Calculations on Ti₂VZrGe₂Si₆ in C2 with DFT-LDA (remark: doubtful: it includes the strain energy of another functional's geometry) yield an enthalpy of formation of -0.57 eV per atom. Calculations on Al₃CuCo₂W₂ in Pmmm (at 8 GPa) with GGA-PBE yield a longest center-to-vertex distance in the W coordination polyhedron of 2.708 angstrom and a volumetric change of -3.864 %. Calculations on Al₁₀WNb in P312 with PET-OMat-S (machine-learned potential) (remark: without LO-TO splitting) yield a highest-frequency Γ mode without LO–TO splitting of 372 1/cm. With PBE0@PBE, we obtain for SnCaO₂ in P4mm a calculated bandgap energy of 2.79 eV. With GGA-PBE, we obtain for BaZnO₂ (barium zincate) in P3₁21 (+1.5% biaxial strain in (0001), no Poisson relaxation) (remark: doubtful) an elastic strain energy of 4.224 meV per atom. Experimentally, AlHf (Cmcm) has a = 3.253, b = 10.831, c = 4.282 Å (quoted from Edshammar, on the paper's own axes) and a density of 9.042 g/cm³ (X-ray). With r²SCAN, we obtain for CrB-type AlHf a unit-cell edge length a of 3.237 angstrom, a lattice constant b of 10.82 angstrom, a c-axis length of 4.272 angstrom, a calculated density of 9.120 g cm⁻³, an average nearest-neighbour interatomic distance of 2.741 angstrom and a shortest Hf–neighbor distance in the first coordination shell of 2.862 angstrom. Calculations on GaScCu₂O₄ in P3̄m1 with DFT-LDA yield a lowest Γ-point phonon frequency excluding acoustic modes (imaginary reported as negative) of 54.11 1/cm. With GGA-PBE, we obtain for Zr₂Hf₃C₂N₃ in Cm (+3% biaxial strain parallel to (100)) a longest center-to-vertex distance in the Zr coordination polyhedron of 2.421 angstrom and an out-of-plane strain normal to (100) of -1.555 %. In the lab, unstrained SiC (cubic, F-43m) shows a smallest direct gap of 6.0 eV (300 K). With r²SCAN, we obtain for 4H-silicon carbide in P6₃mc (+1.2% biaxial strain parallel to (0001)) a calculated direct band gap of 3.825 eV. Calculations on FeCoB2 in Pmn21 with DFT-LDA yield a DOS near EF (about ±0.2 eV) of 0.655 states/eV per atom, a spin polarization near the Fermi level of -67.51 % and a maximum atom-resolved spin moment of 1.044 μ_B. Calculations on a free-standing 2D crystal of Zr₃Hf₂S₁₀ (+2.4% equibiaxial in-plane strain) with GGA-PBE yield an ionization energy of 6.59 eV. Calculations on SnGeSi₂O₈ in Pmmm (sheared by +2.25% between the [100] and [001] axes) with RPBE yield an effective mass of electrons of 0.28 m₀.